La2Ti2SiO9 in C2/m; GGA-PBEsol; a-axis lattice constant 16.95 Å; b lattice parameter 5.720 Å; c lattice constant 7.604 Å; lattice angle β of the conventional cell 111.1 degrees [expt.: a = 17.029, b = 5.742, c = 7.631 Å (diffraction structure determination, on the paper's own axes)]
Al3 Ru2 in I4/mmm, niobium dopant on a ruthenium site (NbRu), substituted fraction x = 1/10; rev-vdW-DF2; density of states within about 0.4 eV of the Fermi energy 0.312 states/eV per atom
ordered InP<sub>0.5</sub>Sb<sub>0.5</sub>(010) slab in Cm, 10.9 Å thick; GGA-PBEsol; surface formation energy 0.49 J m⁻²
Cu2 Ni1 Ti1(010) slab in P2<sub>1</sub>/m, 3.8 Å thick; HSE; vacuum work function 4.25 eV
Al2 Ga2 Mn3, thin film exposing the (100) face, ~8 Å thick, indexed on the ordered crystal's axes, outermost Al replaced by Sn; GGA-PBEsol; vacuum work function 4.51 eV
Hf5 N5 Zr1 in C2/m, neutral vacant hafnium site (VHf) (site 3 of 3), 33-atom simulation cell, with respect to the elemental phases; r²SCAN+SOC (remark: doubtful: it includes the strain energy of another functional's geometry); formation energy E<sub>f</sub> 2.70 eV
reidite (zirconium(IV) silicate); ωB97X; calculated largest E<sub>g</sub> near the Fermi energy 11.46 eV; calculated energy gap between occupied and unoccupied states 11.46 eV [expt.: ZrSiO4 (body-centred tetragonal, I41/amd): band gap 6.5 eV (approximate)]
TaCo4Al5 in P4/mmm, (101) surface, 11.1 Å film; r²SCAN-L; vacuum work function 4.00 eV
Ir2Pt in I4/mmm, (100) surface, 9.6 Å film; HSEsol+SOC; density of states within about 0.2 eV of the Fermi energy 0.829 states/eV per atom
Bi2 La2 P1 Sc2 in I4/mmm; GGA-PBEsol; ΔH<sub>f</sub> -1.04 eV/atom
Al2 Co1 Cu1 in Fm-3m; r²SCAN; density of states within about 0.4 eV of the Fermi energy 0.514 states/eV per atom
Co2 O6 Sn1 Ti1 in R3; PBEsol+U; largest local magnetic moment (spin contribution) 2.739 μ_B
Cr1 N5 Ti2 Zr2 in I4mm; r²SCAN (remark: not the ground state); a-axis lattice constant 3.121 Å; c lattice constant 21.77 Å; density 6.269 g/cm3; mean NN distance 2.102 Å; closest atom–atom distance 2.029 Å
Br5 Fr4 Tl1 in I4; r²SCAN; V/N 49.0 Å³/atom
Au2 Y1 in I4/mmm, indium dopant on a gold site (InAu), substituted fraction x = 1/18; HSE; density of states within about 0.4 eV of the Fermi energy 0.281 states/eV per atom
Cs2MnBr6 in Fm-3m, (110) surface, 11.2 Å film; MACE-MPA-0 (machine-learned potential); surface formation energy 0.09 J m⁻²
Au2 Cu13 in P-1, silver dopant on a gold site (AgAu), substituted fraction x = 1/4; HSE12; density of states within about 0.4 eV of the Fermi energy 0.220 states/eV per atom
In2 La1 Pd8(010) slab in P-1, 6.2 Å thick; N12 (remark: doubtful); density of states within about 0.2 eV of the Fermi energy 0.348 states/eV per atom
NiAs-type palladium monotelluride, selenium dopant on a tellurium site (SeTe), substituted fraction x = 1/16; GGA-PBEsol; density of states within about 0.4 eV of the Fermi energy 0.517 states/eV per atom
Ni5Al2In in Cmmm; GGA-PBEsol; density of states within about 0.4 eV of the Fermi energy 0.459 states/eV per atom; excess enthalpy over a mechanical mixture of Cmmm Ni<sub>5</sub>Al<sub>3</sub> and Cmmm Ni<sub>5</sub>In<sub>3</sub> 36.71 meV/atom
YRhSb in F-43m; N12; bulk modulus B<sub>0</sub> 107 GPa
Ru2Rh2Co in Immm; GGA-PBEsol; V/N 12.8 Å³/atom
Hf3 S1 Se2 Te3, isolated sheet; mTASK; calculated largest E<sub>g</sub> near the Fermi energy 0.315 eV; calculated energy gap between occupied and unoccupied states 0.315 eV
Fe1 Ni3(100) slab in P4/nmm, 3.7 Å thick; HSE; density of states within about 0.2 eV of the Fermi energy 0.317 states/eV per atom; spin polarisation of the electronic states near the Fermi level -32.49 %; largest local magnetic moment (spin contribution) 3.235 μ_B